DFT results

compound, space group, method, atomic volume [Å³/atom], experiment
HfNb4, C2/m, HSE06 hybrid DFT, 19, -
FeB2, P6/mmm, DFT (PBEsol), 7, volume = 8.12 Å³/atom (diffraction)
ZrPdGe, P-6m2, HSE06 hybrid DFT, 17, -
Ru6Al5Pb, Cmmm, PET-MAD-S 1.6 (machine-learned potential), 14, -